According to SevenNet-l3i5 (machine-learned potential), NbHf2Ge2 in P4/mbm, tetragonal has an E_form of -0.69 eV atom⁻¹.
At the DFT (PBEsol) level, Cu6CoNi in P-6m2 shows an E_form of 0.05 eV atom⁻¹.
At the WC level, LaYSbP in R3m shows a density of electronic states g(E) within roughly 0.2 eV on either side of the Fermi level of 0.167 states/eV per atom and a Fermi velocity averaged over the Fermi surface of 5.366 10⁵ m/s.
At the DFT (PBEsol) level, IrPTe in P21/c (remark: doubtful: two programs disagree under PBEsol) shows an effective mass of electrons of 0.78 m0.
At the DFT (PBEsol) level, MoVTi3N5 in R3m, rhombohedral shows a calculated density of 6.498 g/cm3, a mean nearest-neighbor separation of 2.084 Å, a unit-cell edge length a of 2.947 Å, a unit-cell parameter c of 36.75 Å and a mean distance between the molybdenum site and the 6 closest atoms of 2.163 Å.
According to DFT (PBEsol), GaVF3 in Pm-3m, cubic ((001) plane strained biaxially by -2%) has an atomic volume of 13.1 Å3/atom.
At the SevenNet-l3i5 (machine-learned potential) level, NaSbO3 in Cmcm, orthorhombic (uniaxially strained by +2% along [010]) shows an atomic volume of 12.1 Å3/atom. In the lab, unstrained NaSbO3 (R-3) shows a volume of 12.92 Å³/atom (diffraction).
At the B1WC level, CaPb4Te5 in R-3m, rhombohedral shows a calculated E_gap of 1.55 eV.
At the OFR2 level, Ti2Co4GeAl in P4/mmm (remark: doubtful: it includes the strain energy of another functional's geometry) shows an E_form of -0.48 eV atom⁻¹.
According to HSE06+D3, ordered Ga0.875Al0.125S in P3m1, trigonal ((0001) plane strained biaxially by +2%) has a calculated direct band gap of 2.332 eV, a hole effective mass (harmonic mean over directions) of 0.683 m0, a strain energy per atom of 7.103 meV atom⁻¹ and a direction-averaged in-plane stress σ_ip (positive for tension) of 2.695 GPa.
At the rev-vdW-DF2 level, SiBi4Te7 in P-3m1, trigonal (under 8 GPa) shows an atomic volume of 28.5 Å3/atom.
At the r2SCANh level, NOCl in Pnma, orthorhombic shows a calculated E_gap of 2.54 eV.
At the r2SCAN meta-GGA level, In3PtPd2Ti3 in P-62m, hexagonal shows an atomic volume of 17.6 Å3/atom.
According to DFT (PBEsol), SnK2Br6 in I4/m, tetragonal (lattice fixed to that of K2GeBr6) has a median optical transition energy of 6.880 eV.
According to N12, SnNbBa2O6 in P4/mmm, tetragonal has a density of electronic states g(E) within roughly 0.2 eV on either side of the Fermi level of 0.225 states/eV per atom.
At the rev-vdW-DF2 level, Pt2TiS2Se4 in P-3m1, trigonal ((0001) biaxial strain, ε_∥ = +2%, ε_⊥ = 0) shows a density of electronic states g(E) within roughly 0.2 eV on either side of the Fermi level of 0.411 states/eV per atom, a strain energy per atom of 8.813 meV atom⁻¹ and a direction-averaged in-plane stress σ_ip (positive for tension) of 3.456 GPa.
According to PET-MAD-S 1.6 (machine-learned potential), ZrHf3C3N in Amm2, orthorhombic (remark: without LO-TO splitting) has an ω_max(Γ) of 671 1/cm.
At the RPA@r2SCAN level, MgGa2SnN4 in Pmm2 shows an E_form of -0.32 eV atom⁻¹.
At the MACE-MPA-0 (machine-learned potential) level, ordered Ti0.8Zr0.2Fe in P4/mmm, tetragonal (remark: without LO-TO splitting) shows an ω_max(Γ) of 339 1/cm.
At the r2SCAN meta-GGA level, PbMnZnF6 in P312 shows a largest atomic spin magnetic moment of 4.606 Bohr magnetons.
At the r2SCAN+D3(BJ) level, C14H8Se2 in P21/c (-1% biaxial strain in the (100) plane) shows an atomic volume of 11.3 Å3/atom. Measurements on unstrained C14H8Se2 (P21/c) find a volume of 12.07 Å³/atom (298 K, diffraction).
At the DFT (PBEsol) level, Ni3CaSi2 in P6/mmm, hexagonal ((10-10) plane strained biaxially by -1%) shows an atomic volume of 13.5 Å3/atom.
At the r2SCANh level, ordered Hf0.5Zr0.5Mo2O8 in C2, monoclinic ((001) plane strained biaxially by +1%) shows an onset of the high-absorption region (α ≥ 10/μm) of 4.470 eV, a R(589 nm) of 15.08 %, an optical constant n at 589 nm of 2.270, an imaginary part of the refractive index at 589 nm of 0.000, an optical constant n at 193 nm of 2.098 and an imaginary part of the refractive index at 193 nm of 1.367.
According to r2SCAN+SOC, InFe2Si in P4/mmm, tetragonal (lattice fixed to that of Fe2AlSi) has a density of electronic states g(E) within roughly 0.2 eV on either side of the Fermi level of 0.691 states/eV per atom, a largest atomic spin magnetic moment of 0.193 Bohr magnetons and a maximum on-site orbital magnetic moment (absolute value) of 0.007 Bohr magnetons.